tellurium, thin (0001)-oriented layer, about 8 Å thick
functional: HSE06 hybrid DFT
calculated bandgap: 0.00 eV

LaTaO4 (Cmc21), (010) surface, 22.0 Å film
functional: DFT (PBEsol)
γ_surf: 0.76 J m-2

CoCl2 (C2/m), Cu substituting for Co, 1 in 12
functional: DFT (PBE)
net spin magnetic moment per cell: 3.978 μ_B
highest spin moment of any atom: 2.481 μ_B

GaAl (Pm), Zn substituting for Al (next to 8 Al and 4 Ga), 1 in 16
functional: r2SCAN meta-GGA
remark: doubtful
DOS within ~0.4 eV of E_F: 0.321 states/eV per atom

niobium arsenide (I4_1md), (110) facet, 6.1 Å film
functional: DFT-LDA
vacuum work function: 4.12 eV

GeSnO4 (P2_1/c), (001) facet, 5.1 Å film
functional: DFT (PBE)
average nearest-neighbour interatomic distance: 1.858 Å
slab thickness between the outermost nuclei: 4.375 Å
smallest interatomic separation: 1.781 Å

TiNi3Al2 (P-3m1), (11-20) surface, 4.1 Å film
functional: DFT (PBEsol)
average nearest-neighbour interatomic distance: 2.405 Å
slab thickness between the outermost nuclei: 2.151 Å
smallest interatomic separation: 2.361 Å

wurtzite ZnS (P63mc), (11-20) surface, 3.8 Å film
functional: PBEsol+D3(BJ)
CBM depth below vacuum: 3.17 eV
experimental value: ZnS (phase not stated): electron affinity = 3.9 eV (300 K)

Sn2GeSiO8 (Imm2)
functional: DFT (PBEsol)
volume per atom: 10.4 Å^3/atom

PbGaIr2 (P-6m2), (11-20) facet, 7.9 Å film
functional: PW91
remark: doubtful: it includes the strain energy of another functional's geometry
γ_surf: 1.19 J m-2

PAsO4 (Pnma), two-dimensional crystal, 2 layers
functional: SevenNet-l3i5+D3(BJ) (machine-learned potential)
cleavage energy: 0.89 J m-2

TiHfC2 (R-3m), neutral vacant Ti site, 28-atom cell, from the pure elements
functional: DFT (PBE)
defect formation energy: 8.87 eV

LuAuSn (F-43m)
functional: PET-MAD-S 1.6 (machine-learned potential)
volume per atom: 23.8 Å^3/atom
experimental value: volume = 23.58 Å³/atom (diffraction)

Zr7HfC8 (C2/m)
functional: DFT (PBEsol)
E_form: -0.95 eV atom⁻¹

In2SbAs (P-4m2), neutral Cu interstitial, 32-atom cell
functional: DFT (PBEsol)
calculated energy of the lowest unoccupied state relative to the highest occupied state: 0.000 eV

LiSr2Ge3 (Pnnm), (010) surface, 17.6 Å film
functional: r2SCAN meta-GGA
DOS within ~0.2 eV of E_F: 0.178 states/eV per atom

zinc-blende cadmium oxide, (110) facet, 10.8 Å film
functional: r2SCAN meta-GGA
calculated lowest direct band-gap energy E_dir: 0.661 eV
experimental value: bulk CdO (Fm-3m): smallest direct gap = 2.28 eV

Pb3CdS4 (R-3m), (11-20) surface, 6.1 Å film
functional: DFT (PBE)
E_vac − E_VBM: 4.71 eV

Ru2Ni3PtAl6 (Cm)
functional: r2SCAN meta-GGA
mass density: 8.008 g cm⁻³
average nearest-neighbour interatomic distance: 2.512 Å
length of lattice vector a: 8.154 Å
unit cell dimension b: 6.114 Å
unit cell dimension c: 6.449 Å
conventional unit cell angle β: 108.5 degrees

Si3CGe2 (P3m1), N-for-C substitution, under +2.25% of biaxial strain in the (0001) plane (on the ordered crystal's own axes), 1 in 4
functional: DFT (PBEsol)
DOS within ~0.4 eV of E_F: 0.132 states/eV per atom

4H-silver (P6_3/mmc)
functional: DFT-LDA
volume per atom: 16.0 Å^3/atom
experimental value: volume = 18.04 Å³/atom (diffraction)

B1 scandium nitride
functional: LAK
remark: doubtful: it includes the strain energy of another functional's geometry
E_form: -2.11 eV atom⁻¹
experimental value: formation enthalpy = -284.5 kJ/mol, or -1.474 eV/atom (single crystal, 298 K)

VHf3Se8 (C2/m)
functional: r²SCAN+rVV10
remark: doubtful
E_form: -1.31 eV atom⁻¹

ZrHfP2Cl2 (Pm), two-dimensional crystal, 2 layers
functional: r²SCAN+rVV10
remark: doubtful
E_vac − E_VBM: 6.92 eV